According to DFT (PBEsol), tiemannite (mercury selenide) has an average volume per atom of 29.0 Å³/atom. Experimentally, HgSe (F-43m) has a volume of 27.98 Å³/atom (diffraction).
At the PET-OMat-S (machine-learned potential) level, monoclinic Zr2TaTiSi4 (Pm, #6) shows an average volume per atom of 16.4 Å³/atom.
According to MACE-MPA-0 (machine-learned potential), Pd3NiGe2Si2 (Pm) (-0.75% uniaxial strain along [100]) has an average volume per atom of 14.9 Å³/atom.
At the PET-OMAD-S (machine-learned potential) level, monoclinic Pt8GeSi3 (P2/m, #10) (biaxially strained by +0.5% in the (001) plane) shows an average volume per atom of 15.6 Å³/atom.
According to DFT (r2SCAN), Ta2VC3 (C2/m) (C2/m order) has an average volume per atom of 10.5 Å³/atom.
At the PET-OMat-S (machine-learned potential) level, orthorhombic NbTi3Si4 (Pmmm, #47) shows an average volume per atom of 15.1 Å³/atom.
According to MEAM (force field), MnFe3 (C2/m) has an average volume per atom of 11.9 Å³/atom.
At the DFT (PBE) level, tetragonal La2Cu2Mg (P4/mbm, #127) shows an average volume per atom of 24.9 Å³/atom. In experiments on La2Cu2Mg (P4/mbm), the volume is 24.86 Å³/atom (diffraction).
According to DFT (PBEsol), rhombohedral Zn3InGaO6 (R3m, #160) (biaxially strained by +3.6% in the (0001) plane) has an average volume per atom of 12.3 Å³/atom.
According to optB88-vdW, tetragonal NaNb4O5F (P4/mmm, #123) (biaxially strained by +1% in the (001) plane) has an average volume per atom of 13.3 Å³/atom.
At the SevenNet-0 (machine-learned potential) level, orthorhombic Fe5Ni3 (Cmmm, #65) shows an average volume per atom of 11.4 Å³/atom.
According to DFT (PBEsol), monoclinic Ti3PtSi4 (Pm, #6) (biaxially strained by +1.6% in the (001) plane) has an average volume per atom of 14.7 Å³/atom.
According to SCAN, B1 yttrium antimonide has an average volume per atom of 29.5 Å³/atom. Measurements on YSb (Fm-3m) find a volume of 29.28 Å³/atom (diffraction).
At the DFT (PBEsol) level, tetragonal BiScAl2O6 (I-42m, #121) (pressure: 4 GPa) shows an average volume per atom of 9.9 Å³/atom.
According to PET-OMat-S (machine-learned potential), tetragonal ScHfCo2 (P4/mmm, #123) (ordered, space group P4/mmm, 67% unlike pairs) has an average volume per atom of 15.5 Å³/atom.
According to DFT (PBE), RbCdF3 (Pm-3m) (-2.25% biaxial strain in the (110) plane) has an average volume per atom of 17.8 Å³/atom.
According to CHGNet 0.3.0 (machine-learned potential), hcp nickel has an average volume per atom of 10.7 Å³/atom. Experiment gives Ni (Fm-3m) a volume of 10.94 Å³/atom (293 K, diffraction).
At the PBE+D3(BJ) level, trigonal In2GaSb3 (P3m1, #156) shows an average volume per atom of 33.4 Å³/atom.
According to DFT (PBE), tetragonal strontium titanate (SrTiO3) (P4mm, #99) has an average volume per atom of 12.3 Å³/atom. In the lab, SrTiO3 (Pm-3m) shows a volume of 11.91 Å³/atom (diffraction).
At the PET-OMat-S (machine-learned potential) level, monoclinic Pb2Si3 (C2/m, #12) shows an average volume per atom of 27.7 Å³/atom.
According to MACE-MPA-0 (machine-learned potential), trigonal ScYAl2O6 (P-3m1, #164) (pressure: 10 GPa) has an average volume per atom of 10.7 Å³/atom.
At the CHGNet 0.3.0 (machine-learned potential) level, orthorhombic Ag2Cu3NiSn2 (Amm2, #38) (biaxially strained by -2% in the (001) plane) shows an average volume per atom of 16.1 Å³/atom.
At the SCAN level, rock-salt VC (Fm-3m) shows an average volume per atom of 8.9 Å³/atom. As measured, it has a volume of 9.14 Å³/atom (diffraction).
According to CHGNet 0.3.0 (machine-learned potential), orthorhombic Zr3CN2 (Immm, #71) (-1% [001] uniaxial strain) has an average volume per atom of 12.5 Å³/atom.